Calculated properties

Q: What does DFT (r2SCAN) give for Ti₂Ir₂In (P4/mbm)?
A: The shear modulus is 64.1 GPa, the Young's modulus is 173 GPa, the Poisson ratio is 0.35, the density is 11.9 g/cm³, the hydrostatic bulk modulus is 186 GPa and the universal anisotropy index is 0.33.

Task: estimate the DFT (r2SCAN) result for Sr₂PtCuIn₄ (Amm2).
Answer: shear modulus 28.2 GPa, Young's modulus 71.6 GPa, Poisson ratio 0.27, density 7.55 g/cm³, hydrostatic bulk modulus 48.5 GPa and universal anisotropy index 0.85

Task: estimate the r2SCAN+U result for MgMn(SeO4)2 (I-4m2).
Answer: shear modulus 38.6 GPa, Young's modulus 102 GPa, Poisson ratio 0.32, density 4.27 g/cm³, hydrostatic bulk modulus 86.7 GPa and universal anisotropy index 0.90

Q: What does DFT (r2SCAN) give for K₃PdF₆ (P2₁/c)?
A: The shear modulus is 12.4 GPa, the Young's modulus is 33.6 GPa, the Poisson ratio is 0.35, the density is 3.28 g/cm³, the hydrostatic bulk modulus is 37.9 GPa and the universal anisotropy index is 0.71.

Task: estimate the r2SCAN+rVV10 result for C₁₆H₁₂CoN₂O₄ (Cc).
Answer: shear modulus 5.2 GPa, Young's modulus 14.4 GPa, Poisson ratio 0.37, density 1.60 g/cm³, hydrostatic bulk modulus 8.5 GPa and universal anisotropy index 10

Task: estimate the DFT (r2SCAN) result for Y₃Ag₂Zn (P4/mmm).
Answer: shear modulus 32.6 GPa, Young's modulus 84.7 GPa, Poisson ratio 0.30, density 6.48 g/cm³, hydrostatic bulk modulus 69.7 GPa and universal anisotropy index 0.19

Task: estimate the DFT (r2SCAN) result for KGdP₄O₁₂ (C2/c).
Answer: shear modulus 30.1 GPa, Young's modulus 70.3 GPa, Poisson ratio 0.17, density 3.56 g/cm³, hydrostatic bulk modulus 34.2 GPa and universal anisotropy index 0.53

Q: What does DFT (r2SCAN) give for YF₃ (Cmcm)?
A: The shear modulus is 53.5 GPa, the Young's modulus is 139 GPa, the Poisson ratio is 0.30, the density is 5.06 g/cm³, the hydrostatic bulk modulus is 116 GPa and the universal anisotropy index is 0.54.
Measurements on YF3 (orthorhombic YF3 type, Pnma) find a density of 5.069 g/cm³ (X-ray density, X-ray diffraction).

Q: What does r2SCAN+rVV10 give for FeC₆H₂O₄N₂·2H₂O (P1̄)?
A: The shear modulus is 16.4 GPa, the Young's modulus is 42.4 GPa, the Poisson ratio is 0.29, the density is 2.24 g/cm³, the hydrostatic bulk modulus is 19.1 GPa and the universal anisotropy index is 8.7.

Q: What does DFT (r2SCAN) give for rock-salt YS (Fm-3m)?
A: The shear modulus is 48.3 GPa, the Young's modulus is 125 GPa, the Poisson ratio is 0.29, the density is 4.76 g/cm³, the hydrostatic bulk modulus is 100 GPa and the universal anisotropy index is 2.7.
In experiments on it, the shear modulus is 48.88 GPa (NaCl type, polycrystal), the Young's modulus is 125.5 GPa (single crystal, isotropic average of ultrasonic single-crystal elastic constants), the Poisson's ratio is 0.284 (single crystal, isotropic average of ultrasonic single-crystal elastic constants), the density is 4.83 g/cm³ and the bulk modulus is 96.95 GPa (single crystal, from ultrasonic single-crystal elastic constants).

Task: estimate the r2SCAN+rVV10 result for Sr2CaAsN (P4/mmm).
Answer: shear modulus 47.5 GPa, Young's modulus 112 GPa, Poisson ratio 0.18, density 4.14 g/cm³, hydrostatic bulk modulus 57.9 GPa and universal anisotropy index 0.17

Task: estimate the DFT (r2SCAN) result for Ba3Al2ZrO8 (P-3m1).
Answer: shear modulus 59.8 GPa, Young's modulus 152 GPa, Poisson ratio 0.27, density 5.33 g/cm³, hydrostatic bulk modulus 110 GPa and universal anisotropy index 0.75